Calculated properties

Compound, Space group, System, Method, Result, measured
(112̄0) CaAgF₃ surface, R3c, 8.9 Å film, DFT-HSE06, calculated direct band gap 4.261 eV, -
BaSrSnO₄, Cmc2₁, -, MGGAC, hole effective mass mh* harmonically averaged over directions 2.172 m0, -
MgRuGa, -, "(110)-oriented slab, about 14 Å thick, with Al for the outermost Ga", DFT-PBEsol, mean distance to the closest neighbouring atom 2.572 Å; geometric thickness (center to center of the outermost atoms) 11.47 Å; nearest-neighbour separation between a substitutional atom and the host film 2.514 Å, -
gamma-Nb4N3, I4/mmm, "B substituting for N (site 2 of 2), 1 in 15", DFT-r2SCAN, a-axis lattice constant 4.406 Å; unit-cell edge length c 8.659 Å; mean dopant-site bond length (CN = 6) 2.188 Å; relative change in mean atomic volume 0.990 %, -
Ca₂PtPd₃Al₄, P4̄m2, "neutral aluminum vacancy (site 3 of 3), 30-atom cell", DFT-HSE06, electronic density of states near the Fermi level (within about 0.4 eV) 0.357 states/eV per atom, -
Sc₂Ga₂AlN₅, C2/m, "neutral oxygen interstitial defect, 30-atom cell", DFT-HSE06, maximum host-atom displacement 0.718 Å, -
Ta₂MoRh₉, P4/mmm, "neutral molybdenum vacancy, 48-atom cell", DFT-r2SCAN, electronic density of states near the Fermi level (within about 0.4 eV) 0.639 states/eV per atom, -
β-As₂Te₃, -, -, r²SCAN+D3(BJ), a-axis lattice constant 4.043 Å, "a = 4.047, c = 29.492 Å (300 K, powder diffraction)"